Calculated properties

MgCd<sub>2</sub>S<sub>3</sub> (space group No. 71), shear strain of +1.5% between the [010] and [001] directions by DD-r2SCANH => calculated band gap 1.90 eV
barium aluminum niobate (space group No. 123) by OFR2 => calculated band gap 0.56 eV
full-Heusler MnCo<sub>2</sub>Al, biaxially strained by +1.6% in the (001) plane by r2SCAN => calculated band gap 0.00 eV
ZnSc<sub>4</sub>As<sub>4</sub>S (space group No. 160) by AM05 => calculated band gap 1.27 eV
YLu5WO12 (space group P1) by HSE06 => calculated band gap 4.37 eV
LiMnBr<sub>4</sub> (space group No. 82) by HSE06 => calculated band gap 1.87 eV
Cu<sub>2</sub>NiO<sub>2</sub> (space group No. 164) by PBEsol+U+SOC => calculated band gap 0.00 eV
InAlAsSb (space group P2221) by PBEsol => calculated band gap 0.15 eV
Sr<sub>2</sub>AsI (space group No. 166) by PBEsol+D3(BJ) (remark: doubtful: the result may owe much to the strain of another method's geometry) => calculated band gap 1.46 eV
Tl2Ga2AlN5 (space group R3m) by r2SCAN => calculated band gap 0.00 eV
Ba2Sr2Bi2O (space group I4/mmm) by HSE12+SOC => calculated band gap 0.85 eV
GaMoO4F (space group P4/nmm) by DD-RSH-CAM => calculated band gap 6.58 eV
Ta<sub>3</sub>Co<sub>5</sub> (space group No. 65) by HSE06 => calculated band gap 0.00 eV
Mg2CdSe2Te (space group Cmc21), -3% uniaxial strain along [100] by DD-RSH-CAM+SOC => calculated band gap 3.10 eV
ordered La<sub>2</sub>Sc<sub>2</sub>Se<sub>0.5</sub>S<sub>0.5</sub> (space group No. 12) by rev-vdW-DF2 => calculated band gap 0.00 eV
AlClBr<sub>2</sub> (space group No. 1) by HSE06+D3(BJ) => calculated band gap 5.14 eV
ordered Mg<sub>0.4</sub>Cd<sub>0.4</sub>Hg<sub>0.2</sub>Se<sub>0.2</sub>Te<sub>0.8</sub> (space group No. 8), biaxially strained by -1% in the (010) plane by LDA => calculated band gap 0.60 eV
silicon phosphide (space group No. 186) by HSE06+D3(BJ) => calculated band gap 0.00 eV [lab value: SiP (Cmc21): band gap 1.71 eV]
monoclinic arsenic selenide by HSE06+D3(BJ) => calculated band gap 1.75 eV [lab value: optical gap 2.0 eV (monoclinic, single crystal, 10 K, direct-transition fit to absorption edge)]
ordered In<sub>0.5</sub>Ga<sub>0.5</sub>YN<sub>2</sub> (space group No. 160), uniaxial ε_[11-20] = +3.6%, ε<sub>⊥</sub> = 0 by HSE06 => calculated band gap 1.53 eV
ordered PbS<sub>0.25</sub>Se<sub>0.75</sub> (space group No. 123) by PBEsol (remark: doubtful: the gap is so narrow that the bands may be crossed or inverted) => calculated band gap 0.12 eV
B<sub>4</sub>P<sub>3</sub>N (space group No. 44), biaxially strained by +3% in the (010) plane by evGW@r2SCAN => calculated band gap 1.17 eV
ZrAuCl<sub>6</sub> (space group No. 2), biaxially strained by -1% in the (010) plane by r2SCAN+D3(BJ)-ATM => calculated band gap 0.00 eV
ordered Ga<sub>0.5</sub>Al<sub>0.5</sub>Sb (space group No. 11) by TASK => calculated band gap 0.64 eV
wurtzite AlAs (space group P63mc) by evGW@r2SCAN => calculated band gap 2.74 eV [lab value: AlAs (F-43m): band gap 2.2 eV (298 K)]
NbAu<sub>3</sub> (space group No. 123) by r2SCAN+SOC => calculated band gap 0.00 eV
ordered Ba<sub>0.5</sub>Ca<sub>0.5</sub>ZnCd (space group No. 164) by BEEF-vdW => calculated band gap 0.00 eV
ScRhZn4 (space group F-43m), +2.4% uniaxial strain along [001], other dimensions held by sX-LDA => calculated band gap 0.15 eV
Sc2GaN3 (space group I4/mmm), -1% biaxial strain in the (001) plane by WC => calculated band gap 0.35 eV
TiNb (space group No. 227) by BEEF-vdW => calculated band gap 0.00 eV
PbTi<sub>2</sub>O<sub>5</sub> (space group No. 59), P = 3 GPa by HSE06 => calculated band gap 3.25 eV
BeHg2Te3 (space group P3m1) by PBEsol => calculated band gap 0.00 eV